First-principles data

monoclinic HfO2 (space group P21/c), (100) surface, 10.0 Å film by r²SCAN+SOC => conduction band minimum below the vacuum level 3.32 eV; vs experimental value: HfO2 (phase not stated): electron affinity = 2.5 eV
CaRuZn (space group C2/m), hafnium dopant on a calcium site (HfCa), on 1 of 12 sublattice sites by r2SCAN => substitution energy E_sub -0.01 eV
K4IBrCl2F4 (space group Amm2) by PBEsol => volume per atom 23.6 Å^3/atom
Pd7Au6Sn3 (space group P4/mmm), neutral Sn vacancy (next to 12 Pd), 32-atom cell by r2SCAN => mean outward displacement of first-shell atoms from the defect site -0.030 Å, maximum host-atom displacement Δr_max 0.151 Å
Gd2GeO5 (space group P2_1/c), tungsten dopant on a germanium site (WGe), on 1 of 4 sublattice sites by DD-RSH-CAM (remark: doubtful) => theoretical largest spacing between adjacent energy levels near the Fermi level 3.139 eV
BaMgSi (space group Pnma), (010) surface, film thickness 4.8 Å by PBEsol+D3 => valence band maximum below the vacuum level 1.21 eV
ZrMn2B2 (space group I4/mmm), (100) surface, film thickness 8.4 Å by HISS => DOS within ~0.2 eV of E_F 0.347 states/eV per atom, degree of spin polarisation around E_F 8.86 %, maximum site-projected spin moment 4.082 μ_B
D019 MoIr3, lanthanum dopant on a molybdenum site (LaMo), on 1 of 6 sublattice sites by PBEsol => DOS within ~0.4 eV of E_F 0.585 states/eV per atom
PdMnNi3 (space group Imm2) by r2SCAN => net magnetization 1.24 μB per atom
CaCoGa4 (space group P2_1/m), aluminum dopant on a cobalt site (AlCo), on 1 of 4 sublattice sites by r2SCAN => substitution energy E_sub 0.39 eV
Mn3Ge (space group Pm-3m) by rev-vdW-DF2 => DOS within ~0.2 eV of E_F 1.125 states/eV per atom, Fermi-surface average of v_F 1.855 10⁵ m/s, degree of spin polarisation around E_F 63.64 %, maximum site-projected spin moment 1.640 μ_B; vs experimental value: Mn3Ge (P63/mmc): ordered moment = 2.2 μB (for Mn, give or take 0.1, at 10 K, by polarised neutron diffraction, on a single crystal)
CdZn4S5 (space group Imm2), (100) surface, 3.8 Å film by r²SCAN+D3(BJ) => valence band maximum below the vacuum level 6.31 eV
Ag2TeS2Se (space group Cc), bismuth dopant on a tellurium site (BiTe), on 1 of 8 sublattice sites by PET-MAD-S 1.6 (machine-learned potential) => substitution energy E_sub -0.67 eV
HfNiSi (space group R-3m), (10-11) surface, film thickness 10.5 Å by HSE12s (remark: doubtful: it includes the strain energy of another functional's geometry) => surface energy σ 2.09 J m-2
NiTi2O5 (space group Cmcm) by r2SCAN => formation energy -2.76 eV per atom
Ag2CdSiSe4 (space group I-42m), platinum dopant on a silver site (PtAg), on 1 of 8 sublattice sites by MGGAC (remark: doubtful) => total magnetic moment per cell 0.985 μ_B, maximum site-projected spin moment 0.533 μ_B
BaIrS2 (space group Cmcm) by r2SCAN => crystallographic density D_x 6.566 g cm⁻³, mean distance to the closest neighbouring atom 2.542 Å, a-axis lattice constant 6.668 Å, lattice parameter b 10.84 Å, unit-cell parameter c 5.512 Å, average distance between S and its 2 nearest neighbours 2.340 Å
HfZr5Sn2Ge (space group Amm2) by r2SCAN => DOS within ~0.4 eV of E_F 0.508 states/eV per atom, enthalpy of mixing ΔH_mix from the P-62m end members Hf6Sn2Ge and Zr6Sn2Ge -14.20 meV atom⁻¹
Cs4LiAg3Ti2Te8 (space group C2) by vdW-DF-C09 (remark: doubtful: it includes the strain energy of another functional's geometry) => formation energy -0.84 eV per atom
LaGe3 (space group R-3m) by PBEsol+D3(BJ) => DOS within ~0.4 eV of E_F 0.403 states/eV per atom
MgPdAuZn (space group F-43m), (110) surface, film thickness 13.3 Å by LDA => DOS within ~0.2 eV of E_F 0.402 states/eV per atom
NiAs-type SnCu (space group P63/mmc), Sb substituting for Sn, 1 in 16 by r2SCAN => substitution energy E_sub 0.08 eV
ScInN2 (space group Pmc2_1), (010) surface, film thickness 6.1 Å by HSE06 => surface energy σ 1.30 J m-2
CrIrNi (space group P2_1/m), (010) surface, film thickness 10.4 Å by r2SCAN => DOS within ~0.2 eV of E_F 0.907 states/eV per atom